Crystal & Symmetry & Case & Method & Remark & Result & experiment \\
\hline
AlS & P63/mmc & - & r2SCAN & - & theoretical smallest direct gap 2.792 eV & - \\
beta-MgAgSb & P4/nmm & - & PBEsol+D3(BJ) & doubtful: it includes the strain energy of another functional's geometry & formation energy -0.21 eV per atom & - \\
K$_{3}$YLu$_{2}$Te$_{6}$ & C2/m & - & PBEsol & - & bulk modulus 31 GPa & - \\
Hf$_{2}$Zr$_{2}$CN$_{3}$ & P$\bar{3}$m1 & - & r2SCAN & - & resistivity from phonons at 300 K (in the basal plane) 36.20 μΩ cm; resistivity from phonons at 300 K (along c) 15.02 μΩ cm; electron-phonon coupling constant λ 0.482; electrons' mean free path at 300 K 6.574 nm & - \\
SnSiGe$_{2}$ & P3m1 & pressure: 6 GPa & LDA & - & density of states within about 0.2 eV of the Fermi level 0.113 states/eV per atom & - \\
Sn$_{4}$O & Pm$\bar{3}$m & - & PBEsol & - & lowest optical phonon at the zone centre (negative if imaginary) -151.9 cm⁻¹ & - \\
Ti$_{2}$TaSn & Ama2 & - & r²SCAN+SOC & - & density of states within about 0.2 eV of the Fermi level 1.360 states/eV per atom & - \\
CuAl2-type AgIn$_{2}$ & - & - & r2SCAN & doubtful: the k-mesh, or the interpolation on it, may be too coarse & lattice constant a 6.853 Å; lattice constant c 5.735 Å; shortest distance from Ag to its first shell of neighbours 2.868 Å; longest distance from Ag to its first shell of neighbours 2.962 Å & a = 6.881, c = 5.62 Å (X-ray diffraction) \\
HfSnO$_{4}$ & Cmmm & (001) plane strained biaxially by -3% & r2SCAN & - & volume 11.8 Å³ per atom & - \\
CaMg$_{5}$P$_{4}$ & P$\bar{3}$m1 & - & r2SCAN & - & elastic constant C13 30.20 GPa; elastic constant C33 110.2 GPa; elastic constant C44 38.60 GPa; Poisson's ratio (Hill average) 0.261; longitudinal speed of sound in a polycrystal 6.978 km/s; transverse speed of sound in a polycrystal 3.971 km/s & - \\
AgCuBr$_{6}$ & P312 & - & HSE06 & - & density of states within about 0.2 eV of the Fermi level 0.759 states/eV per atom & - \\
CsVS$_{3}$ & C222$_{1}$ & - & HSE06 & - & theoretical smallest direct gap 0.331 eV; hole mass (harmonic mean over directions) 0.973 m_e & - \\
L12 CoPt$_{3}$ & - & - & PBEsol & - & lowest optical phonon at the zone centre (negative if imaginary) 121.1 cm⁻¹ & - \\
Sn2SSeTe2 & P3m1 & - & optB88-vdW & - & volume 29.4 Å³ per atom & - \\
Ir$_{2}$AgZn$_{3}$ & Cmmm & - & HISS & without LO-TO splitting & highest zone-center phonon frequency 233 cm⁻¹ & - \\
Rb2PdCd2Cl8 & C2/m & - & r2SCAN & - & mean distance from Cd to its 2 nearest neighbours 2.475 Å & - \\
MoCu$_{4}$ & I4/m & - & PET-OMat-S (machine-learned potential) & - & formation energy 0.31 eV per atom & - \\
HgZnSTe & I2$_{1}$2$_{1}$2$_{1}$ & under uniaxial strain of -0.75% in the [001] direction & DD-r²SCANH & - & theoretical smallest direct gap 1.276 eV & - \\
Zr$_{3}$TiN & Pm$\bar{3}$m & - & HSEsol+SOC & - & lowest optical phonon at the zone centre (negative if imaginary) 145.6 cm⁻¹ & - \\
Ge$_{3}$Si & R3m & - & PET-OMAD-S (machine-learned potential) & - & shear modulus (Hill average) 42.43 GPa; Young's modulus (Hill average) 105.9 GPa; elastic constant C11 133.7 GPa; elastic constant C12 42.02 GPa; elastic constant C13 34.40 GPa; elastic constant C33 140.7 GPa & - \\
Cs$_{2}$CaCl$_{2}$I$_{2}$ & I4/mmm & under uniaxial strain of +3% in the [100] direction, other dimensions fixed & r2SCAN & without LO-TO splitting & highest zone-center phonon frequency 235 cm⁻¹ & - \\
BaCuSi & P63/mmc & - & HSE06 & - & theoretical band gap 0.00 eV & - \\
fluorite CeO$_{2}$ & - & strained +4.5% in shear between [001] and [110] & PBEsol+D4 & without LO-TO splitting & highest zone-center phonon frequency 442 cm⁻¹ & unstrained CeO2 (cubic fluorite, Fm-3m): highest zone-centre phonon = 464 cm⁻¹ (ceramic, 300 K, Raman scattering) \\
Cu$_{2}$MnSiSe$_{4}$ & I$\bar{4}$2m & (001) plane strained biaxially by +0.8% & r2SCAN & without LO-TO splitting & highest zone-center phonon frequency 396 cm⁻¹ & - \\
Cd$_{2}$Zn$_{3}$S$_{2}$Se$_{3}$ & Imm2 & (001) plane strained biaxially by +1.5% & LDA & - & volume 22.9 Å³ per atom & - \\
IrZn$_{6}$ & Fm$\bar{3}$m & - & PET-MAD-S 1.6 (machine-learned potential) & - & bulk modulus 119 GPa & - \\
wurtzite MgS & P6$_{3}$mc & - & PET-OMat-S (machine-learned potential) & - & mean lattice thermal conductivity at 300 K 33.76 W/(m K); lattice thermal conductivity across the c axis at 300 K 32.97 W/(m K); lattice thermal conductivity along the c axis at 300 K 35.34 W/(m K); mean lattice thermal conductivity at 300 K with a single isotope of each element 35.45 W/(m K) & - \\
KCuCl$_{2}$ & I$\bar{4}$2d & (001) plane strained biaxially by -0.75% & HSE06+BSE & - & binding energy of the lowest direct exciton 0.693 eV; energy of the lowest bright exciton 2.393 eV & - \\
Ag$_{2}$ZnSiO$_{4}$ & Pc & (001) plane strained biaxially by -1.5% & PBEsol & - & energy relative to the unstrained cell 1.920 meV/atom; mean in-plane stress, positive in tension -1.579 GPa & - \\
BaCuO2 & Cmcm & - & MGGAC & - & density of states within about 0.2 eV of the Fermi level 0.169 states/eV per atom & - \\
ZrIrAl & P6$_{3}$/mmc & - & r2SCAN & - & density of states within about 0.2 eV of the Fermi level 0.411 states/eV per atom; Drude plasma energy (mean over directions) 5.420 eV; Drude plasma energy (in the basal plane) 4.917 eV; Drude plasma energy (along c) 6.306 eV; resistivity times mean free path, ρλ (mean over directions) 11.96 10⁻¹⁶ Ω m²; resistivity times mean free path, ρλ (in the basal plane) 13.14 10⁻¹⁶ Ω m² & - \\
Ag$_{2}$PbSe$_{2}$O$_{8}$ & R$\bar{3}$m & - & HSE06 & - & theoretical smallest direct gap 3.985 eV & - \\